Simulation summary

Crystal; Symmetry; System; Functional; Remark; Result; experiment
Al1 In1 N2; #156; -; r2SCAN; -; ε(0) 10; -
Ge3 Si1 Sn2(0 1 0) surface; #8; 8.4 Å film, hydrogen-capped; PBEsol; -; γ (relative to bulk and molecular H2) 0.355 J/m²; -
zinc-blende SnSi; -; B on the Sn site, 1 in 16; LDA; doubtful: it includes the strain energy of another functional's geometry; substitution energy E_sub 0.6 eV; -
Pd1 Pt1 S4; #10; two-dimensional structure, 1 layer; LDA; -; cleaving energy 0.6 J/m²; -
HfTiO4; C2; (100) surface, 9.7 Å film; HSE06; -; theoretical minimum direct band gap 4.687 eV; -
Ga1 In1 Se2; #186; two-dimensional structure, 3 layers; rSCAN; -; theoretical minimum direct band gap 1.183 eV; -
ZrTiSi4; Amm2; (010) surface, 7.2 Å film; RPBE; -; mean density of states in a window of roughly ±0.2 eV centred on EF 0.616 states/eV per atom; -
PbGe; F-43m; neutral Pb-on-Ge antisite, 32-atom cell, Pb-rich; MACE-MPA-0 (machine-learned potential); -; E_form 0.7 eV; -
As1 Ca4 I2 P1; #12; -; HSE06@PBE; -; theoretical minimum direct band gap 2.512 eV; -
dhcp Co; -; -; PBE; -; "unit-cell parameter a 2.491 angstrom; c-axis lattice parameter 8.071 angstrom; ρ_calc 9.026 g/cc; mean nearest-neighbour distance 2.478 angstrom; minimum nearest-neighbour distance 2.478 angstrom"; Co (α, hcp, P63/mmc): density 8.9 g/cm³ (293 K)
Ga3 In3 S2 Se4; #8; two-dimensional structure, 1 layer; PBE+D3(BJ); -; formation energy -0.5 eV per atom; -
GeSi6C; Pm; -; PBEsol; -; mean density of states in a window of roughly ±0.4 eV centred on EF 0.111 states/eV per atom; -
TiO2(B); C2/m; -; rev-vdW-DF2; doubtful: it includes the strain energy of another functional's geometry; formation energy -3.3 eV per atom; TiO2 (phase not stated): formation enthalpy -940 kJ/mol (298 K)
IrO2; Cmmm; neutral Ir vacancy (site 2 of 2), under +1% of biaxial strain in the (110) plane, 24-atom cell, O-rich; PBE; doubtful: it includes the strain energy of another functional's geometry; E_form 0.8 eV; -
zinc-blende CuI; -; -; PBEsol; -; average volume per atom 27 Å3/atom; volume 29.08 Å³/atom (diffraction)
MnSe2; Pa-3; (001) surface, 8.7 Å film; PBEsol; not the ground state; net magnetic moment μ 0.7 μB/atom; -
HfZrO4; Pmn21; neutral Zr-on-Hf antisite, 24-atom cell, from the pure elements; PBEsol; -; E_form 0.4 eV; -
Ag1 Al1 Co1(1 0 0) surface; #107; 7.2 Å film; RPBE; -; theoretical electronic band gap 0.0 eV; -
beta-MoGe2; I4/mmm; (001) surface, 4.1 Å film; PBE+rVV10L; -; work function Φ 4.4 eV; -
Mg2 O3 Zn1; #187; Cu on the Mg site (site 2 of 3), 25% Cu; PBE; -; "total spin moment ms of the cell 1 Bohr magnetons; largest atomic spin magnetic moment 0.594 Bohr magnetons"; -
C1 Ge1 Si1 Sn1; #8; -; r2SCAN; -; "unit-cell parameter a 16.32 angstrom; b-axis lattice constant 3.657 angstrom; c-axis lattice parameter 7.562 angstrom; ρ_calc 5.249 g/cc; mean nearest-neighbour distance 2.134 angstrom; conventional unit-cell parameter β 103.3 degrees"; -
Ge3 Si3 Sn2; #8; -; PBE; -; "ρ_calc 4.189 g/cc; mean nearest-neighbour distance 2.477 angstrom; unit-cell parameter a 10.44 angstrom; b-axis lattice constant 4.132 angstrom; c-axis lattice parameter 9.914 angstrom; conventional unit-cell parameter β 90.08 degrees"; -
Al2 Ga1 Li3 O6(0 1 0) surface; #12; 12.8 Å film; GLLB-SC; -; theoretical electronic band gap 7.1 eV; -
Ga3 La1 Pd2; #191; neutral La vacancy, 36-atom cell; r2SCAN; -; mean density of states in a window of roughly ±0.4 eV centred on EF 0.434 states/eV per atom; -
Ag1 Al6; #12; -; AM05; -; mean density of states in a window of roughly ±0.4 eV centred on EF 0.390 states/eV per atom; -
Mg3 O8 Zn5; #156; Al on the Mg site (site 1 of 3), 1 in 9; PET-OMAD-S (machine-learned potential); -; substitution energy E_sub -0.3 eV; -
Be2 Bi1 I1(11-20) surface; #156; 4.1 Å film; PBEsol; doubtful: the cells may differ in a second way, such as a distortion that only some of them made, so their differences needn't come from the stated change; CBM depth below vacuum 3.1 eV; -
Ag1 Au6; #12; -; PET-OMAD-S (machine-learned potential); -; average volume per atom 17 Å3/atom; -
Ge1 Si1 W1(0 1 0) surface; #63; 16.1 Å film; PBEsol; -; work function Φ 4.4 eV; -
Hf2Zr2Se3S5; -; sheet; BLYP; -; theoretical electronic band gap 0.8 eV; -
Ir1 Ni1 Si2(1 1 0) surface; #25; 4.5 Å film; PBE; doubtful: it includes the strain energy of another functional's geometry; specific surface energy 1.1 J/m²; -
Al1 Ga1 In2 O6; #8; -; PBE; -; "Ga–neighbour distance averaged over the 4 closest atoms 1.960 angstrom; In–neighbour distance averaged over the 4 closest atoms 2.132 angstrom"; -